DFT results

Ga1 In1 O3 (R32, No. 155) by DFT (r2SCAN) → atomic volume 11.1 Å^3/atom; vs measured: Ga1 In1 O3 (P63/mmc): volume = 11.42 Å³/atom (diffraction)